* monoclinic InTaAs2Cl2 in Pm: HSE06 hybrid DFT calculated band gap E_g 0.00 eV
* trigonal Ag3Bi2SbS6 in P-3m1: HSE06+D3(BJ) calculated band gap E_g 0.77 eV
* monoclinic HfSnSe4 in C2/m, +2.4% biaxial strain in the (100) plane: PBE+D3(BJ) calculated band gap E_g 0.16 eV
* trigonal Sn4S5Se3 in P3m1, on the lattice of W4S5Se3: PBE+D3(BJ) calculated band gap E_g 0.00 eV; vs measured: unstrained SnS1.25Se0.75 (alloy, P-3m1): optical gap = 1.71 eV (300 K, piezoreflectance)
* HfGe3O8 in C2/m: rev-vdW-DF2 calculated band gap E_g 1.64 eV
* A15 Ta3Au in Pm-3n, +3% biaxial strain in the (110) plane: DFT (PBE) calculated band gap E_g 0.00 eV; vs measured: unstrained Ta3Au (A15, Pm-3n): band gap = 0 eV (a metal, no gap)
* tetragonal MgHgCl4 in P-4m2: GW (G0W0@PBE) calculated band gap E_g 4.28 eV
* orthorhombic VSbO5 in Amm2, +2.25% shear strain between [001] and [010]: DFT-LDA (remark: doubtful) calculated band gap E_g 0.52 eV
* W3ZrS4Se4 in P3m1: GFN1-xTB (tight binding) (remark: doubtful: the gap is so narrow that the bands may be crossed or inverted) calculated band gap E_g 0.12 eV
* rhombohedral Mg2Zn in R32: PW91 calculated band gap E_g 0.00 eV
* SrSnO2 in R3m: HSE06@PBE calculated band gap E_g 2.62 eV
* orthorhombic Na2NiO2 in Immm, +3% uniaxial strain along [100]: B3LYP calculated band gap E_g 3.65 eV
* cubic PbCl2 (lead(II) chloride) in Fm-3m, +3% uniaxial strain along [110]: GW (G0W0@PBEsol) calculated band gap E_g 4.47 eV; vs measured: unstrained PbCl2 (orthorhombic, Pnma): band gap = 4.86 eV (5 K, from n=1 and n=2 excitons, assumed hydrogenic, exciton series)
* Sn3Ge3N8 in R-3m: r²SCAN+D3(BJ)-ATM calculated band gap E_g 1.00 eV
* α-lithium nitride, +1% uniaxial strain along [0001]: GW (G0W0@PBEsol) (remark: doubtful: the differences between the cells may be largely numerical noise or rounding) calculated band gap E_g 1.81 eV; vs measured: unstrained Li3N (P6/mmm): band gap = 2.2 eV (300 K)
* cubic Rb2DyCuCl6 in Fm-3m: DFT (PBEsol) calculated band gap E_g 0.00 eV
* hexagonal WMoS2Te2 in P-6m2, -0.8% biaxial strain in the (10-10) plane: HSE06 hybrid DFT (remark: doubtful: the step to a band edge, which was taken from another method's bands, may not hold here) calculated band gap E_g 0.00 eV
* trigonal In2CS in P3m1, -1% biaxial strain in the (0001) plane: DFT-LDA calculated band gap E_g 0.00 eV
* wurtzite boron arsenide in P6_3mc, -1% biaxial strain in the (0001) plane: HSE06@PBE calculated band gap E_g 1.86 eV; vs measured: unstrained BAs (zincblende, F-43m): band gap = 1.82 eV
* rhombohedral GaAs (gallium arsenide) in R-3m: DFT-LDA (remark: doubtful: the gap is so narrow that the bands may be crossed or inverted) calculated band gap E_g 0.09 eV; vs measured: GaAs (phase not stated): band gap = 1.43 eV (near room temperature)
* rhombohedral Ga2PSb in R3m, -3% biaxial strain in the (0001) plane, other dimensions held: DFT (PBEsol) calculated band gap E_g 0.00 eV
* Ti3Pt3Ge2Si in P3m1, -0.5% biaxial strain in the (0001) plane: GLLB-SC calculated band gap E_g 1.41 eV
* monoclinic GeSiO4 in P2_1: GW (G0W0@PBE) calculated band gap E_g 7.70 eV
* tetragonal GeSnO2 in P4/nmm, at 8 GPa: HSE06 hybrid DFT calculated band gap E_g 0.00 eV
* zinc-blende CdS in F-43m: HSEsol calculated band gap E_g 2.04 eV; vs measured: band gap = 2.42 eV (sphalerite, 298 K)
* delta′-dititanium nitride, +1.5% biaxial strain in the (001) plane, other dimensions held: DFT (PBE) calculated band gap E_g 0.00 eV
* orthorhombic Zn2CdTe3 in Cmc2_1: HSE06@PBE calculated band gap E_g 1.83 eV
* rock-salt CsCl in Fm-3m: GW (G0W0@PBE) calculated band gap E_g 7.59 eV; vs measured: CsCl (Pm-3m): band gap = 8.3 eV
* orthorhombic Sn2CSi5 in Cmm2, -2% uniaxial strain along [100]: r2SCAN meta-GGA calculated band gap E_g 0.00 eV
* rhombohedral GeBi2Se2Te2 in R3m: revPBE calculated band gap E_g 0.00 eV
* CoNi3Si8 in Cmmm, +3% uniaxial strain along [010]: DFT-LDA calculated band gap E_g 0.00 eV
* CaCd2Zn3O6 in P3m1: HSE06@PBE calculated band gap E_g 1.73 eV